Calculated properties

crystal & space group & case & method & remark & result & expt. \\
\hline
orthorhombic Ta2O5 & Cmmm & W_Ta defect, x_W = 25% & HSE03 & - & calculated largest energy gap near the Fermi level 2.596 eV; calculated energy gap between occupied and unoccupied states 0.000 eV & undoped Ta2O5 (phase not stated): band gap 4.2 eV (300 K) \\
(11-20)-oriented trigonal Si2CGe surface & P3m1 & 3.5 Å thick & DFT (PBE) & doubtful: the gap is so narrow that the bands may be crossed or inverted & calculated VBM–CBM gap 0.0 eV & - \\
PtNiGeSi & - & (110) film, about 7 Å thick ({110} on the underlying tetragonal axes), with Hf for the outermost Ge & DFT (PBE) & - & E_vac − E_F 3.5 eV & - \\
(110)-oriented zinc-blende CdSe surface & - & 4.3 Å thick & DFT (PBEsol) & - & valence band maximum below the vacuum level 5.7 eV & CdSe (wurtzite, P63mc): ionisation energy 6.62 eV ((110) face, photothreshold) \\
Sc4InGa2AlN8 & Cm & - & WC & - & calculated VBM–CBM gap 0.8 eV & - \\
L12 Co3Ta & - & - & MS2 & - & density of states within about 0.2 eV of the Fermi energy 0.541 states/eV per atom; average Fermi velocity 3.249 10⁵ m/s & - \\
(11-20)-oriented rhombohedral ordered Sn0.25Si0.75 surface & R3m & d_slab = 4.0 Å, hydrogen termination & DFT (PBEsol) & - & valence band maximum below the vacuum level 5.0 eV & - \\
trigonal WNb4CN4 & P3m1 & P_N defect (site 2 of 4), 1/16 substitution & r2SCAN meta-GGA & - & density of states within about 0.4 eV of the Fermi energy 0.217 states/eV per atom & - \\
monoclinic Sn2HgAg5 & Pm & - & r2SCAN meta-GGA & doubtful: the k-mesh, or the interpolation on it, may be too coarse & density of states within about 0.4 eV of the Fermi energy 0.242 states/eV per atom & - \\
monoclinic WNbTe4 & Cm & - & PBE+D3(BJ) & - & density of states within about 0.2 eV of the Fermi energy 0.515 states/eV per atom & - \\
HfZrS4 & P21/c & (010) surface, 6.3 Å film & PET-OMat-S (machine-learned potential) & - & surface energy 0.3 J/m2 & - \\
hcp Tc & - & - & PW91 & doubtful & average Fermi velocity 5.015 10⁵ m/s & - \\
monoclinic NbW2S4Se2 & Cm & Cl_S defect (site 3 of 4), x_Cl = 12.5% & PBE+D3(BJ) & - & density of states within about 0.4 eV of the Fermi energy 0.186 states/eV per atom & - \\
Mg3Zn2O5 & Immm & (001) surface, 7.5 Å film & DFT (PBEsol) & - & surface energy 2.2 J/m2 & - \\
In2Ga2AsSc3N8 & Pm & - & r2SCAN meta-GGA & - & average distance from Ga to its 4 nearest neighbors 2.014 angstrom; average distance from As to its 4 nearest neighbors 2.046 angstrom & - \\
3R graphite (C) & - & free-standing 2D crystal, 3L & rev-vdW-DF2 & - & mean nearest-neighbour (NN) spacing 1.423 angstrom; thickness excluding van der Waals radii 6.647 angstrom; avg. interlayer spacing 3.323 angstrom & - \\
monoclinic ordered In0.75Al0.25N & Pm & - & GFN1-xTB (tight binding) & - & mean atomic volume 16 Å³/atom & - \\
tetragonal ordered Hf0.5Zr0.5GeO4 & I-4 & - & MACE-MPA-0+D3(BJ) (machine-learned potential) & - & arithmetic mean of the Voigt and Reuss shear moduli 94.48 GPa; VRH-averaged elastic modulus E 247.9 GPa; C11 400.2 GPa; C12 152.7 GPa; C13 141.4 GPa; C33 318.6 GPa & - \\
(11-20)-oriented trigonal AlGaInAs3 surface & P3m1 & 6.2 Å thick & HSE06 hybrid DFT & - & valence band maximum below the vacuum level 5.5 eV & - \\
(100)-oriented α-ThSi2-type LaSi2 surface & - & 10.7 Å thick & PET-OMAD-S (machine-learned potential) & - & surface energy 0.8 J/m2 & - \\
InAl3N4 & P3m1 & Si substituting for Al (site 1 of 3), 1 in 12 & HSE06 hybrid DFT & doubtful & total spin magnetic moment of the cell 0.500 μ_B; maximum local spin moment 0.061 μ_B & - \\
HfZrS2Te2 & Pm & sheet, 2 layers & PBE+D3(BJ) & - & density of states within about 0.2 eV of the Fermi energy 0.207 states/eV per atom & - \\
tetragonal VNbGa2Pb4O12 & I4/mmm & - & PET-OMat-S (machine-learned potential) & - & arithmetic mean of the Voigt and Reuss shear moduli 74.47 GPa; VRH-averaged elastic modulus E 192.1 GPa; ω_max(Γ) of the simulation cell 869.7 cm-1 & - \\
(001)-oriented orthorhombic Cu2LiF5 surface & Cmcm & 4.9 Å thick & r2SCAN meta-GGA & - & electron affinity χ 6.5 eV & - \\
ceria (CeO2) & - & (111) slab, 6.2 Å thick & DFT (PBEsol) & - & valence band maximum below the vacuum level 6.3 eV & CeO2 (Fm-3m): ionisation energy 7.55 eV (film, (111) face, photoelectron spectroscopy) \\
Pt2Si & I4/mmm & (101) surface, 9.9 Å film & DFT (PBEsol) & - & E_vac − E_F 5.1 eV & Pt2Si (I4/mmm): work function 5.17 eV (photoemission in ultrahigh vacuum) \\
ScAlN2 & R-3m & (10-10) surface, 3.5 Å film & DFT (PBE) & - & electron affinity χ 2.8 eV & - \\
InSe & R3m & sheet, 3 layers & DFT-LDA & - & electron affinity χ 4.9 eV & InSe (layered, R3m): electron affinity 4.45 eV (few layers) \\
(10-10)-oriented AlN surface & - & 10.8 Å thick & PBE+D3(BJ) & - & electron affinity χ 3.0 eV & AlN (P63mc): electron affinity 1.9 eV \\
face-centered cubic Ru & - & H_i (q = 0) defect, calculated in a cell of 27 atoms & r2SCAN meta-GGA & - & density of states within about 0.4 eV of the Fermi energy 0.952 states/eV per atom & - \\
(11-20)-oriented rhombohedral ordered Mg0.75Zn0.25S surface & R-3m & 7.3 Å thick & DFT (PBEsol) & - & surface energy 0.8 J/m2 & - \\
4H-SiC & - & - & DFT (PBEsol) & - & calculated largest energy gap near the Fermi level 2.105 eV; calculated energy gap between occupied and unoccupied states 2.105 eV & band gap 3.2 eV (4H, scanning tunnelling spectroscopy) \\